Simulation summary

Within r2SCAN+rVV10, Sc4Ge4NO2F27 [P1] is found to have a calculated Eg of 1.58 eV.
indium titanium nitride (InTi3N5) [P4/nmm] was studied in r2SCAN, where its calculated Eg equals 0.00 eV.
Within r2SCANh, lithium calcium magnesium phosphide (Li8CaMg7P8) [F-43m] is found to have a calculated Eg of 2.42 eV.
yttrium oxide (Y2O3) [I-42d] was studied in DD-r2SCANH with spin-orbit coupling, where its calculated Eg equals 5.60 eV. When Y2O3 (Ia-3) is measured, the optical gap is 5.61 eV (polycrystal, Tauc analysis of the UV absorption edge).
Within r2SCAN+rVV10, MgNi2Bi intermetallic [P-3] is found to have a calculated Eg of 0.00 eV.
Within r2SCAN+U, SrFe2SiO5 [P2_12_12_1] is found to have a calculated Eg of 1.90 eV.
Within DD-r2SCANH with spin-orbit coupling, lithium gallium bromide (LiGaBr4) [P2_1/c] is found to have a calculated Eg of 6.01 eV.
GeSiH2 [P2_13] was studied in HSE06, where its calculated Eg equals 3.70 eV.
niobium molybdenum oxide (Nb2MoO6) [P2_1/m] was studied in HSE06, where its calculated Eg equals 0.99 eV.
Within HSE06, Mn2GeO4 [I-42d] is found to have a calculated Eg of 3.21 eV.
calcium gadolinium oxide (CaGd2O4) [Fd-3m] was studied in HSE06, where its calculated Eg equals 5.36 eV.
Within HSE06, Zr4Sb2O13 [P1] is found to have a calculated Eg of 3.78 eV.
scandium telluride (Sc2Te3) [Pbcn] (spin polarisation off) was studied in r2SCAN+rVV10, where its calculated Eg equals 0.65 eV.
Mg2TeSe [P-4m2] was studied in r2SCAN+rVV10, where its calculated Eg equals 2.50 eV.
tantalum cobalt boride (TaCoB) [P-62m] was studied in r2SCAN, where its calculated Eg equals 0.00 eV.
manganese zirconium sulfide (MnZr2S4) [Fd-3m] was studied in r2SCAN, where its calculated Eg equals 0.00 eV.
Within r2SCAN+rVV10, SiOS [I212121] is found to have a calculated Eg of 3.87 eV.
Mg2MnSc2V3O2(PO4)4(OH)F [P1] was studied in r2SCAN+U, where its calculated Eg equals 2.03 eV.
N2S3Cl [C2/m] was studied in HSE06, where its calculated Eg equals 1.65 eV.
Within HSE06, FeV(BO3)2 [R-3] is found to have a calculated Eg of 2.33 eV.
Within r2SCAN, Sc2Fe3Co intermetallic [R-3m] is found to have a calculated Eg of 0.00 eV.
Within r2SCAN, La3Pd7Ge4 [C2/m] is found to have a calculated Eg of 0.00 eV.
MgMn2MoO6 [Ibca] was studied in r2SCAN+U, where its calculated Eg equals 1.14 eV.
ScBO3 [P2_1] was studied in HSE06, where its calculated Eg equals 5.97 eV.